1. Ag<sub>2</sub>BeSiTe<sub>4</sub> (I-4): DD-RSH-CAM with spin-orbit coupling calculated excess of the least direct gap over the band gap by DD-RSH-CAM 0.15 eV
2. β-tantalum metal (P4<sub>2</sub>/mnm): DFT-r2SCAN shear modulus 66 GPa, Young's modulus 178 GPa [measured: Ta (Im-3m): shear modulus = 68.9 GPa (293 K, isotropic aggregate); Ta (P42/mnm): Young's modulus = 188 GPa (film, nanoindentation)]
3. MgNb<sub>3</sub>N<sub>4</sub> (magnesium niobium nitride) (Cmmm): DFT-r2SCAN energy of formation -1.2 eV per atom
4. Heusler Pd<sub>2</sub>MnGe (Fm-3m), (110) facet: DFT-r2SCAN work function 4.5 eV